First-principles data

formula & symmetry & system & lab value & functional & remark & cell volume per atom [Å3/atom] \\
\hline
Cs₄Au₂BiSb & Amm2, No. 38 & - & - & hybrid DFT (HSE06) & - & 44 \\
Cu₂Ge₃S₂Se₃ & R3m, No. 160 & under 0.5 GPa & - & DFT (PBEsol) & - & 18 \\
AgCuGa2O4 & P-6m2 & - & - & r2SCAN-L & - & 12 \\
InGaTe₃ & P2₁/m, No. 11 & - & - & HSE06+D3(BJ) & - & 32 \\
CdTl₄Sb₄Se & R3m, No. 160 & - & - & DFT (PBEsol) & - & 35 \\
Ti₆Nb₃NiPd₂ & Cmmm, No. 65 & - & - & MACE-MPA-0 (machine-learned potential) & - & 16 \\
Sc₂ZrPd₃ & P4/mmm, No. 123 & - & - & DFT (LDA) & - & 17 \\
Ga₂NAs & Pmc2₁, No. 26 & - & - & DFT (PBEsol) & - & 16 \\
Cu2HgSnSe2Te2 & Fmm2 & - & - & SevenNet-0 (machine-learned potential) & - & 28 \\
AgCNS & Cm, No. 8 & - & AgCNS (C2/c): volume 18.00 Å³/atom (293 K, diffraction) & PET-MAD-S 1.6 (machine-learned potential) & - & 23 \\
Ca₂SeH₂ & P3̄m1, No. 164 & - & - & BEEF-vdW & - & 19 \\
Hf₂ZrTiN₂ & Amm2, No. 38 & - & - & DFT (PBEsol) & - & 14 \\
AuNi₂In & F222, No. 22 & - & - & vdW-DF-cx & - & 14 \\
AgAuCl4 & C2/c & - & volume 24.88 Å³/atom (diffraction) & HSE06+D3(BJ) & - & 24 \\
Cu2In & C2/c & - & - & WC & - & 15 \\
Ti₃W₅ & Im3̄m, No. 229 & - & - & DFT (LDA) & - & 15 \\
AuGa₅ & P6̄2m, No. 189 & - & - & hybrid DFT (HSE06) & doubtful: it relaxed to a cell whose proportions differ from the given one's by over 8% & 18 \\
Mg₂ZnTe₃ & Cc, No. 9 & - & - & PET-OMat-S (machine-learned potential) & - & 33 \\
Cs2GeCl5I & I4mm & - & - & PBEsol+D3 & - & 31 \\
Na₃TeF & Pm3̄m, No. 221 & - & - & DFT (LDA) & - & 19 \\
ScCuS₂ & R3̄m, No. 166 & - & ScCuS2 (P3m1): volume 18.40 Å³/atom (diffraction) & DFT (LDA) & - & 20 \\
Mg₅ZnO₆ & R32, No. 155 & (0001) plane strained biaxially by -0.5% & - & rigid-ion Morse (force field) & - & 11 \\
AgBTe₂ & Cc, No. 9 & under 4 GPa & - & DFT (r2SCAN) & doubtful: it relaxed to a cell whose proportions differ from the given one's by over 8% & 24 \\
MgAu₅Al & P4/mmm, No. 123 & - & - & DFT (r2SCAN) & - & 18 \\